DFT results

compound & symmetry & case & method & remark & result & experimental value \\
\hline
In7PAs4Sb2 & P1 & - & M06-SX & - & theoretical widest DOS gap near the Fermi level E_F 0.235 eV; theoretical gap between the highest occupied and lowest unoccupied levels 0.235 eV & - \\
In5Ga3N8 & Pm & neutral gallium on the indium site (Ga(In)) (site 3 of 5), 32-atom supercell & DD-r²SCANH & - & theoretical widest DOS gap near the Fermi level E_F 1.481 eV; theoretical gap between the highest occupied and lowest unoccupied levels 1.481 eV & - \\
Mg2Zn4S5Te & P3 & indium replacing magnesium (In(Mg)) (4-fold site), substituted fraction x = 1/6 & r²SCANh & - & theoretical widest DOS gap near the Fermi level E_F 1.824 eV; theoretical gap between the highest occupied and lowest unoccupied levels 0.624 eV; net μ_spin per cell 1 μ_B; largest single-site spin moment (m_max) 0.288 μ_B & - \\
Ca2YAgSe4 & P2/m & P substituting for Se (next to 2 Ag, 3 Ca and 1 Y), 1 in 16 & GGA-PBEsol & doubtful: the moment doesn't fit the electron count, so bands are partly filled on this k-mesh & theoretical widest DOS gap near the Fermi level E_F 0.400 eV; theoretical gap between the highest occupied and lowest unoccupied levels 0.000 eV & - \\
wolframite NiWO4 & - & iron replacing nickel (Fe(Ni)), substituted fraction x = 1/4 & HSE & doubtful & theoretical widest DOS gap near the Fermi level E_F 1.181 eV & undoped NiWO4 (monoclinic wolframite, P2/c): band gap = 3.0 eV (powder, 300 K, optical absorption) \\
MgZn5S5Se & Pm & neutral sulfur-site vacancy (V(S)) (site 5 of 5), 24-atom supercell & HSE & - & theoretical widest DOS gap near the Fermi level E_F 2.325 eV; theoretical gap between the highest occupied and lowest unoccupied levels 2.325 eV & - \\
Au3TaSe4 & P-43m & zirconium replacing tantalum (Zr(Ta)), substituted fraction x = 1/4 & HSE & - & theoretical widest DOS gap near the Fermi level E_F 1.214 eV; theoretical gap between the highest occupied and lowest unoccupied levels 0.000 eV & - \\
Sc5In3N8 & Pmmm & neutral In vacancy (site 3 of 3), 32-atom cell & HSE & doubtful: the moment doesn't fit the electron count, so bands are partly filled on this k-mesh & theoretical widest DOS gap near the Fermi level E_F 1.537 eV; theoretical gap between the highest occupied and lowest unoccupied levels 0.000 eV; net μ_spin per cell 0.500 μ_B; largest single-site spin moment (m_max) 0.075 μ_B & - \\